Calculated properties

Formula, Space group, Functional, Remark, Result, lab value
TaO(AsO4), C2, r2SCAN, -, "max. k_t² 44.1 %; highest longitudinal piezoelectric charge constant 34.9 pC/N; maximum longitudinal piezoelectric constant e33 5.46 C m⁻²; maximum effective transverse piezoelectric coefficient e31,f 2.74 C m⁻²; largest g33 over all crystal orientations 86.6 mV m/N; largest ratio of the squared effective piezoelectric coefficient e31,f to the absolute permittivity 21.3 GPa", -
SbAsTe3, C2/m, r2SCAN+rVV10, -, B0 25 GPa, -
Fe2RuTe3Se3, Pmn21, r2SCAN+rVV10, -, density 7.97 g/cm^3; energy above the lowest-energy combination of other phases 71 meV per atom; crystal binding energy relative to isolated atoms 3.85 eV atom⁻¹, -
niobium(IV) telluride, P63/mmc, r2SCAN+D4, the magnetic order is undecided, largest atom-resolved magnetic moment 0.63 Bohr magnetons; saturation magnetization 0.00 T; abs(P(EF)) 0.00 %; energy gain of the FM state over the most stable alternative spin configuration -1 meV per magnetic atom, -
Nb2RuB2, P4/mnc, r2SCAN, -, "spread of SC gap Δ(k) over the FS, r2SCAN 35 %; ξ0 (clean limit) 62 nm; λL (clean limit, r2SCAN) 80 nm; λ⟨ω²⟩ (r2SCAN) 602 meV²; α²F-weighted log-average phonon energy from r2SCAN 24.7 meV", -
NaAgTa2N4, P-3m1, HSE06, -, εs 352.3, -
zircon-type neodymium(III) phosphate, -, r2SCAN+rVV10, -, shear modulus of elasticity 48 GPa; elastic modulus 129 GPa, "NdPO4 (P21/c): shear modulus 61 GPa (polycrystal); NdPO4 (monazite, P21/c): Young's modulus 157 GPa"
Sn4GeSi3, P-43m, r2SCAN, -, ΔEf 0.12 eV atom⁻¹, -
NaSnF3, Pnma, r2SCAN, -, B0 28 GPa, -
Sc2SCl2, P-3m1, r2SCAN+rVV10, -, magnetic moment per atom 0.00 μB/atom, -
Ca5Y3Cu8O16, P4/mmm, "r2SCAN, for the best-conducting or the mean polarisation", -, energy ħω_pl of the lowest plasma resonance (highest-conductivity or mean polarisation) 1.93 eV, -
anti-K2NiF4-type K4OBr2, -, r2SCAN+rVV10, -, shear modulus of elasticity 10 GPa; elastic modulus 25 GPa, -